Simulation summary

Within r2SCAN+rVV10, orthorhombic CdSnO₂ in #25 (under 8 GPa pressure) is found to have a volume of 15 Å³/atom.
Experiment gives unstrained CeN (Fm-3m) a density of 7.89 g/cm³. Experiment gives unstrained CeN (NaCl type, Fm-3m) a = 5.02 Å. NaCl-type CeN (+1% equibiaxial strain in (111)) was studied in DFT (r2SCAN), where its lattice constant a equals 5.056 Å, its density equals 7.923 g/cm³, its mean distance to the nearest neighbour equals 2.528 Å, its shortest distance from N to its first shell of neighbours equals 2.528 Å, its longest distance from N to its first shell of neighbours equals 2.528 Å and its strain normal to the (111) plane equals -0.817 %.
rhombohedral ScInO₃ in #148 was studied in DFT-PBEsol, where its hole mass (harmonic mean over directions) equals 2.379 m_e, its shear modulus (Hill average) equals 62.20 GPa, its Young's modulus (Hill average) equals 162.4 GPa, its elastic constant C11 equals 272.3 GPa and its elastic constant C12 equals 123.6 GPa.
rhombohedral Na₂InBiBr₆ in #146 was studied in DFT (r2SCAN), where its elastic constant C13 equals 13.67 GPa, its elastic constant C33 equals 22.53 GPa, its elastic constant C44 equals 7.19 GPa, its Poisson's ratio (Hill average) equals 0.358, its longitudinal speed of sound in a polycrystal equals 2.414 km/s and its transverse speed of sound in a polycrystal equals 1.135 km/s.
Within MACE-MPA-0 (machine-learned potential), trigonal CsLiIn₄Bi₂ in #156 is found to have a lowest optical phonon at the zone centre (negative if imaginary) of 24.33 cm⁻¹.
As measured, unstrained MgTiO3 (R-3) has a volume of 10.25 Å³/atom (diffraction). Within PET-MAD-S 1.6 (machine-learned potential), LiNbO3-type MgTiO₃ (-2% equibiaxial strain in (0001)) is found to have a volume of 10 Å³/atom.
Within DFT-PBEsol, rhombohedral Cd₂AlIn₃S₈ in #166 is found to have a formation energy of -0.7 eV/atom.
hexagonal Na₂Zn₂GeSn in #187 was studied in DFT (r2SCAN), where its lattice constant a equals 4.550 Å, its lattice constant c equals 6.985 Å, its density equals 4.882 g/cm³ and its mean distance to the nearest neighbour equals 2.787 Å.
Within DFT (r2SCAN), trigonal CaPbSeO₆ in #149 is found to have an electron effective mass of 0.41 m_e.
rhombohedral RbLi₂LaCl₆ in #148 was studied in hybrid DFT (HSE06), where its calculated smallest direct gap equals 6.862 eV.
rhombohedral Nb₂CoAl₃ in #166 was studied in SevenNet-l3i5 (machine-learned potential), where its formation energy equals -0.5 eV/atom.
tetragonal AgIn₈ in #139 was studied in DFT (r2SCAN), where its volume equals 25 Å³/atom.
Fe8Co4PbGe3 in P-43m was studied in AM05, where its magnetic moment equals 1.3 μB/atom.
orthorhombic IrGe in #62 was studied in BLYP, where its density of states within about 0.2 eV of the Fermi level equals 0.546 states/eV per atom.
Within AM05, tetragonal BaSrHgGe in #131 (remark: doubtful: it includes the strain energy of another functional's geometry) is found to have an energy relative to the F-43m order of 93.12 meV/atom.
Within DFT-PBEsol, La5As4Sb in I4/mmm (+0.75% biaxial strain in the (001) plane) is found to have a density of states within about 0.2 eV of the Fermi level of 0.100 states/eV per atom, an energy relative to the unstrained cell of 1.735 meV/atom and a mean in-plane stress, positive in tension of 1.270 GPa.